Computed values

According to DFT-r2SCAN, a chlorine-on-sulfur substitution (Cl_{S}) (site 1 of 3) in MoS3SeTa in Cm, no. 8 (1/18 substitution) has a density of states within about 0.4 eV of the Fermi level of 0.428 states/eV per atom.
At the MACE-MPA-0 (machine-learned potential) level, C5Ta3Zr2 in I4/mmm, no. 139 (remark: without LO-TO splitting) shows a highest zone-center phonon frequency of 620 cm-1.
At the MACE-MPA-0 (machine-learned potential) level, La3Zn8GaIn3 in P1 (close pair) shows an interaction energy of the pair (negative for attraction) of 0.076 eV.
According to DFT-HSE06, GaIn4N5 in Imm2, no. 44 has a calculated band gap of 0.81 eV. When Ga0.2In0.8N (alloy, P63mc) is measured, the band gap is 0.98 eV (film, 10 K, photoluminescence).
At the SevenNet-0 (machine-learned potential) level, a neutral bismuth antisite on the strontium site (Bi_{Sr}) in BiLuO6Sr2 in C2/m, no. 12 (30-atom cell, chemical potentials of the pure elements) shows a formation energy of 3.75 eV.
According to DFT-PBEsol, hcp elemental silver has a density of states within about 0.4 eV of the Fermi level of 0.297 states/eV per atom.
At the SCAN+rVV10 level, a 2D sheet of Hf2S4Te2Zr in C2/m, no. 12 (2-layer slab) shows a calculated smallest direct gap of 0.368 eV.
At the MS-PBEl level, the (10-10) surface of Sc3Ru2PdIn3 in P-62m (13.2 Å film) (remark: doubtful: it includes the strain energy of another functional's geometry) shows a surface energy of 1.49 J/m2.
At the DFT (LDA) level, Co3NiS8 in C2/m (remark: doubtful: it includes the strain energy of another functional's geometry) shows a formation energy of -0.70 eV/atom.
According to PBEsol+D3(BJ), In3S4 in I4_1/amd, no. 141 has a density of states within about 0.4 eV of the Fermi level of 0.321 states/eV per atom.
According to DFT-r2SCAN, AgAu2Ga2Sc in P-3m1, no. 164 has a lattice constant a of 4.456 Å, a lattice constant c of 6.164 Å, a density of 10.75 g/cm³, a mean distance to the nearest neighbour of 2.707 Å and a shortest distance between two atoms of 2.575 Å.
According to DFT-r2SCAN, a (1 0 0)-oriented BaCaP2Zn surface in Cmc2_1, no. 36 (4.2 Å thick) has an ionization energy of 2.60 eV.
According to DFT (LDA), a (0 0 1) slab of niobium(IV) oxide (NbO2) in P2_1/c, no. 14 (5.1 Å thick) has a calculated smallest direct gap of 0.776 eV.
At the DFT-HSE06 level, a neutral cobalt antisite on the nickel site (Co_{Ni}) (site 1 of 2) in CoNi6Pt in P-6m2, no. 187 (cell size N_atoms = 24) (remark: doubtful: the cells may be in different spin or electronic states, so their differences needn't come from the stated change) shows a density of states within about 0.4 eV of the Fermi level of 0.273 states/eV per atom, a spin polarisation near the Fermi level of -28.93 %, a net spin moment of the cell of 24.65 μB and a largest spin moment on one atom of 2.296 μB.
At the DFT-r2SCAN level, an aluminum-on-platinum substitution (Al_{Pt}) (4-fold site) in Ge4HfLa2Pt3 in P-4m2, no. 115 (doped with 8.33% aluminum) shows a density of states within about 0.4 eV of the Fermi level of 0.342 states/eV per atom.
According to DFT (LDA), a (0 1 0)-oriented C2CsK surface in Pnma, no. 62 (14.6 Å thick) has an ionization energy of 3.61 eV.
According to HISS, a (1 1 1)-oriented NNi8 surface in Fm-3m, no. 225 (12.3 Å thick) has a largest spin moment on one atom of 0.964 μB.
According to optB88-vdW, neutral hydrogen in an interstitial position (H_{i}) in CoIrO6Sr in P312, no. 149 (cell size N_atoms = 27) has a density of states within about 0.4 eV of the Fermi level of 0.665 states/eV per atom, a spin polarisation near the Fermi level of -0.41 %, a net spin moment of the cell of 1.119 μB and a largest spin moment on one atom of 0.382 μB.
According to DFT-r2SCAN, a (0001)-oriented MoPd3Pt3 surface in P6_3/m, no. 176 (4.5 Å thick) has a density of states within about 0.2 eV of the Fermi level of 1.119 states/eV per atom.
At the HSE12s level, a (010)-oriented film of CdMg5S6 (~11 Å slab cut parallel to {110} of the cubic parent structure, with Se occupying the outermost S sites) shows an ionization energy of 5.25 eV.
At the BLYP level, a neutral aluminum monovacancy (V_{Al}) (site 2 of 3) in Al5PtRh4 in P4/mmm, no. 123 (cell size N_atoms = 40) shows a density of states within about 0.4 eV of the Fermi level of 0.311 states/eV per atom.
At the DFT-r2SCAN level, a (0 1 0)-oriented InN6Sc2Y3 surface in Cmmm, no. 65 (7.1 Å thick) shows an electron affinity of 1.86 eV.
According to vdW-DF3-opt2, Al3AsBP3 in Pmm2, no. 25 has a calculated smallest direct gap of 0.572 eV.
According to SevenNet-l3i5 (machine-learned potential), a phosphorus-on-sulfur substitution (P_{S}) in Mg2STe3Zn2 in Pm, no. 6 (1/4 substitution) has a substitution energy of 1.37 eV.